## Li2S [P6_3/mmc]
PET-OMat-S (machine-learned potential) results
ΔEf: -1.2 eV per atom
experiment: Li2S (Fm-3m): formation enthalpy = -441.4 kJ/mol (298 K)

## Sr4SnS5 [I4/m]
vdW-DF2 results
ΔEf: -2.2 eV per atom

## Ca8AuBi5 [I-4]
SOGGA results
remark: doubtful: it includes the strain energy of another functional's geometry
ΔEf: -0.8 eV per atom

## MgCd2S3 [Cmc21]
DFT-PBEsol results
ΔEf: -0.9 eV per atom

## ordered Sn1.5SiGe0.5N4 [Cm]
DFT-HSE06 results
remark: doubtful: two programs disagree under PBEsol
ΔEf: 0.0 eV per atom

## Nb8Ir [I4/mmm]
DFT-HSE06 results
remark: doubtful: it includes the strain energy of another functional's geometry
ΔEf: -0.2 eV per atom

## Li3PTe2Se2 [Pc]
DFT (LDA) results
remark: doubtful: it includes the strain energy of another functional's geometry
ΔEf: -0.6 eV per atom

## Sc3RuPt2 [P-3m1]
PET-OMAD-S (machine-learned potential) results
ΔEf: -1.0 eV per atom

## TiSiC2 [P-4m2]
DFT (LDA) results
remark: doubtful: it includes the strain energy of another functional's geometry
ΔEf: 0.0 eV per atom

## Fe3Al2Ge [P63/mmc]
DFT-PBEsol results
ΔEf: -0.3 eV per atom

## Hf2MoPtSi2 [Pmc2_1]
DFT-HSE06 results
remark: doubtful: it includes the strain energy of another functional's geometry
ΔEf: -0.9 eV per atom

## HfTiZnN [Cmcm]
DFT-r2SCAN results
ΔEf: -1.2 eV per atom

## AgCuHgSiS4 [I-4]
DFT-PBEsol results
ΔEf: -0.4 eV per atom

## Ba2HgP2 [Cmc21]
DFT-HSE06 results
ΔEf: -0.9 eV per atom

## ordered Ta0.75Nb0.25Pt2 [Immm]
DFT-PBEsol results
ΔEf: -0.7 eV per atom

## HfCoGe [Pnma]
MS1 results
remark: doubtful: it includes the strain energy of another functional's geometry
ΔEf: -0.7 eV per atom

## BaSc2S3 [P-3m1]
vdW-DF3-opt2 results
remark: doubtful: it includes the strain energy of another functional's geometry
ΔEf: -2.1 eV per atom

## In3PAsSb [Pm]
DFT-r2SCAN results
ΔEf: -0.3 eV per atom

## Sn2S2SeTe [Pm]
r2SCAN+D3(BJ) results
ΔEf: -0.4 eV per atom

## Co3Si4 [C2/m]
DFT (LDA) results
remark: doubtful: it includes the strain energy of another functional's geometry
ΔEf: -0.5 eV per atom

## CsNaSb [I4/mmm]
PET-MAD-S 1.6 (machine-learned potential) results
ΔEf: -0.5 eV per atom

## Cs2NaLaBr5Cl [I4mm]
SevenNet-l3i5+D3(BJ) (machine-learned potential) results
ΔEf: -2.1 eV per atom

## Pd6AuIn8 [R-3]
r2SCAN+SOC results
remark: doubtful: it includes the strain energy of another functional's geometry
ΔEf: -0.5 eV per atom

## Hf2Ti4BiSb [P-1]
vdW-DF results
remark: doubtful: it includes the strain energy of another functional's geometry
ΔEf: -0.1 eV per atom